With PBE, we obtain for Ag$_{5}$Sr$_{2}$Zn$_{5}$ [P6mm, no. 183] a volume of 20.7 Å³ per atom. With PBEsol, we obtain for N$_{2}$SrTi [P4/nmm, no. 129] (P = 20 GPa) a volume of 12.6 Å³ per atom. With PBE, we obtain for Al2AsN [P-4m2] a volume of 16.0 Å³ per atom. With SevenNet-0 (machine-learned potential), we obtain for Ni$_{6}$Si$_{2}$Y$_{3}$ [Im$\bar{3}$m, no. 229] (under uniaxial strain of +2.4% in the [111] direction) a volume of 15.6 Å³ per atom. Calculations on α-Co with PBE yield a volume of 10.8 Å³ per atom. Experiment gives Co (P63/mmc) a volume of 11.07 Å³/atom (diffraction). Calculations on cubic perovskite O$_{3}$PbZr (P = 8 GPa) with PET-OMat-S (machine-learned potential) yield a volume of 14.0 Å³ per atom. Measurements on O3PbZr (Pbam) at ambient pressure find a volume of 14.27 Å³/atom (100 K, diffraction). With PBEsol, we obtain for IrPtNi6Si8 [Pm] a volume of 12.5 Å³ per atom. With PET-OMat-S+D3(BJ) (machine-learned potential), we obtain for I-AuBr (-1% (110) biaxial strain) a volume of 28.2 Å³ per atom. Experimentally, unstrained AuBr (I41/amd) has a volume of 27.85 Å³/atom (diffraction). With MACE-MPA-0 (machine-learned potential), we obtain for CoFe$_{2}$Ni$_{2}$Pd$_{3}$ [Pmmm, no. 47] (-1.5% (100) biaxial strain) a volume of 12.9 Å³ per atom. Calculations on O$_{4}$SiZr [I4$_{1}$/amd, no. 141] with PBE yield a volume of 11.2 Å³ per atom. When O4SiZr (I41/amd) is measured, the volume is 10.94 Å³/atom (diffraction). With CHGNet 0.3.0 (machine-learned potential), we obtain for MnO$_{3}$Sn [R3c, no. 161] (P = 2.5 GPa) a volume of 12.1 Å³ per atom. Experiment gives MnO3Sn (R-3) at ambient pressure a volume of 12.02 Å³/atom (diffraction). Calculations on ordered Ga$_{0.125}$Al$_{0.875}$N [Cm, no. 8] (P = 5 GPa) with CHGNet 0.3.0 (machine-learned potential) yield a volume of 10.5 Å³ per atom.